Crystal & Symmetry & Case & Theory & Remark & Result & lab value \\
\hline
Ta$_2$Nb$_3$CN$_4$ & Cm & neutral interstitial hydrogen (H$_\text{i}$), 30-atom cell, from the pure elements & PBEsol & - & E$_{form}$ 0.03 eV & - \\
(11$\bar{2}$0) ordered PbSe$_{0.5}$Te$_{0.5}$ surface & R$\bar{3}$m & 9.0 Å film & LAK & doubtful: it includes the strain energy of another functional's geometry & surface formation energy 0.22 J/m2 & - \\
GeSi3O8 & Cmmm & neutral O vacancy (site 3 of 3), 24-atom cell, from the pure elements & PBEsol & doubtful: it includes the strain energy of another functional's geometry & E$_{form}$ 6.46 eV & - \\
ordered CsGaTe$_{1.5}$S$_{0.5}$ & P1 & - & PBE & - & average distance between Te and its 2 nearest neighbours 2.663 Å & - \\
In5AsSb4 & I-4m2 & (100) surface, 7.0 Å film & PBE & - & E$_{vac}$ − E$_{VBM}$ 4.61 eV & - \\
β-InSe & - & 2D sheet, 2 layers & PBE+D4+SOC & - & E$_{vac}$ − E$_{VBM}$ 5.64 eV & - \\
C38-type MnAlGe & - & neutral vacancy on the manganese sublattice (V$_\text{Mn}$), 24-atom cell & LDA & - & density of electronic states g(E) within roughly 0.4 eV on either side of the Fermi level 0.484 states/eV per atom; spin polarization around the Fermi energy -19.11 %; net spin magnetic moment per cell 13.71 Bohr magnetons; maximum site-projected spin moment 2.451 Bohr magnetons & - \\
CaZn$_2$As$_2$ & P$\bar{3}$m1 & - & HSE06@PBE & - & theoretical largest eigenvalue gap in the neighborhood of the Fermi level 1.184 eV; theoretical HOMO-LUMO energy gap ΔE$_{HL}$ 1.184 eV & - \\
InN & - & slab model of the (110) surface, about 8 Å thick, with Sc for the outermost In & PBEsol & - & electron affinity (EA) 3.58 eV & - \\
BaCuTeF & P4/nmm & - & LDA & - & cell length a 4.322 Å; c-axis length 9.138 Å; ρ 6.762 g cm⁻³; ⟨d$_{NN}$⟩ 2.608 Å; separation of the closest pair of atoms 2.605 Å & a = 4.43, c = 9.371 Å (cell quoted from ICSD entry 245624) \\
MoVS$_4$ & P$\bar{6}$m2 & neutral molybdenum-on-vanadium antisite (Mo$_\text{V}$), 24-atom cell & PBE+D3(BJ) & - & density of electronic states g(E) within roughly 0.4 eV on either side of the Fermi level 0.320 states/eV per atom; spin polarization around the Fermi energy -7.43 %; net spin magnetic moment per cell 0.805 Bohr magnetons; maximum site-projected spin moment 0.242 Bohr magnetons & - \\
ordered Sc$_{0.25}$In$_{0.25}$Al$_{0.5}$N & P2/m & - & PBEsol & - & theoretical largest eigenvalue gap in the neighborhood of the Fermi level 1.807 eV; theoretical HOMO-LUMO energy gap ΔE$_{HL}$ 1.807 eV & - \\
ordered LiTa$_{0.5}$Nb$_{0.5}$S$_3$ & R3 & - & PBE & - & atomic volume 19.5 Å³ per atom & - \\
(100) Ti$_3$MoN$_2$ surface & Imm2 & 6.3 Å film & PBE & - & density of electronic states g(E) within roughly 0.2 eV on either side of the Fermi level 0.791 states/eV per atom & - \\
MoFe$_2$B$_4$ & - & slab model of the (001) surface, about 12 Å thick & PBEsol & - & density of electronic states g(E) within roughly 0.2 eV on either side of the Fermi level 0.507 states/eV per atom; spin polarization around the Fermi energy -47.16 %; maximum site-projected spin moment 1.510 Bohr magnetons & - \\
ordered Mg$_{1.5}$Cd$_{0.5}$HF$_3$ & C2/m & - & GLLB-SC & - & conduction-band effective mass 1.69 mₑ & - \\
ordered Hf$_{0.5}$Zr$_{0.5}$SeTe & P3m1 & neutral interstitial lithium (Li$_\text{i}$), 24-atom cell & PBE+D3(BJ) & - & density of electronic states g(E) within roughly 0.4 eV on either side of the Fermi level 0.275 states/eV per atom & - \\
(110) zinc-blende CdS surface & - & 14.4 Å film & PBEsol & - & ⟨d$_{NN}$⟩ 2.488 Å; slab thickness between the outermost nuclei 12.67 Å; separation of the closest pair of atoms 2.445 Å & - \\
CsPbBr3 & Pnma & (010) surface, 9.0 Å film & LDA & - & E$_{vac}$ − E$_{VBM}$ 6.04 eV & CsPbBr3 (perovskite, Pnma): ionisation energy 5.5 eV (film, ultraviolet photoelectron spectroscopy) \\
In3P2As & P3m1 & - & PBE & - & cell length a 4.267 Å; c-axis length 10.46 Å; ρ 4.846 g cm⁻³; ⟨d$_{NN}$⟩ 2.595 Å; average distance between P and its 4 nearest neighbours 2.596 Å & - \\
CrSiTe$_3$ & R$\bar{3}$ & - & LDA & doubtful: it includes the strain energy of another functional's geometry & ΔH$_f$ -0.10 eV atom⁻¹ & - \\
ordered Sc$_{0.5}$In$_{0.5}$N & P4/mmm & neutral vacancy on the nitrogen sublattice (V$_\text{N}$) (next to 4 In and 2 Sc), 32-atom cell, from the pure elements & r2SCAN & - & E$_{form}$ 2.40 eV & - \\
Ge$_7$SeTe$_6$ & R3 & neutral selenium-on-tellurium antisite (Se$_\text{Te}$) (site 1 of 2), 28-atom cell & r2SCAN & - & theoretical largest eigenvalue gap in the neighborhood of the Fermi level 0.630 eV; theoretical HOMO-LUMO energy gap ΔE$_{HL}$ 0.630 eV & - \\
GaAl2P2As & Imm2 & - & PBEsol & - & atomic volume 21.1 Å³ per atom & - \\